Calculated properties

## Mn2P2O7 (space group C2/m), on the lattice of Co2P2O7
HSE06+BSE results
E_b (lowest direct exciton): 0.866 eV
n(589 nm) with excitonic effects: 1.718
experimental value: unstrained Mn2P2O7 (C2/m): refractive index 1.695 (at 589 nm)

## C8H5ClN4 (space group #2), +1% biaxial strain in the (001) plane, other dimensions held
DD-r2SCANH results
remark: doubtful: a control may not isolate what it is meant to, or may not be quite as described
computed E_g (direct): 5.451 eV

## Co2AuSn (space group #123), +2% biaxial strain in the (100) plane, other dimensions held
PET-OMat-S (machine-learned potential) results
remark: without LO-TO splitting
ω_max(Γ): 202 cm-1

## Ti2Rh4Ni2B (space group I4/mmm)
r2SCAN results
computed energy band gap: 0.00 eV

## Zr5CdPb3 (space group P63/mcm)
r2SCAN results
V/N: 22.8 Å³ per atom

## HfPo (space group #225)
PBEsol results
remark: without LO-TO splitting
ω_max(Γ): 114 cm-1

## CsRb2TcO4 (space group #121)
LDA results
remark: doubtful: it includes the strain energy of another functional's geometry
formation energy from the elements: -1.80 eV atom⁻¹

## Li2GeCl4 (space group #139), on the lattice of Li2GeBr4
r2SCAN+rVV10 results
orientationally averaged effective hole mass (harmonic average): 0.288 m0

## MnNi3Se2S2 (space group Cmm2), on the lattice of CoNi3Se2S2
PBEsol results
average distance from each atom to its closest neighbor: 2.175 angstrom
average of the 10 shortest interatomic distances from the Mn site: 2.420 angstrom

## InGa3Tl4Se8 (space group P3m1), -0.5% biaxial strain in the (0001) plane
rev-vdW-DF2 results
V/N: 28.4 Å³ per atom

## NpNi2Sn2 (space group #139)
PET-OMat-S (machine-learned potential) results
formation energy from the elements: -0.09 eV atom⁻¹

## RuTeCl (space group #1)
PET-MAD-S 1.6 (machine-learned potential) results
remark: doubtful: it includes the strain energy of another functional's geometry
energy relative to the C2/m ordering: -18.44 meV atom⁻¹

## TaMoC2 (space group P-6m2)
r2SCAN results
single-crystal elastic constant C13: 155.2 GPa
single-crystal elastic constant C33: 829.3 GPa
single-crystal elastic constant C44: 158.1 GPa
VRH Poisson's ratio: 0.262
polycrystalline longitudinal sound velocity: 7.119 km/s
transverse acoustic velocity v_T in polycrystalline form: 4.043 km/s

## C10H6Se2 (space group #2), +1% biaxial strain in the (001) plane
rVV10 results
V/N: 11.8 Å³ per atom
experimental value: unstrained C10H6Se2 (P-1): volume 12.25 Å³/atom (298 K, diffraction)

## C2Cl4N3P (space group #63), at 1.5 GPa
LDA results
V/N: 15.9 Å³ per atom

## Mn7Ru (space group #229)
LDA results
density of states within about 0.2 eV of the Fermi energy: 2.068 states/eV per atom
electron spin polarization in an energy window around E_F: 28.47 %
highest spin moment of any atom: 0.652 μB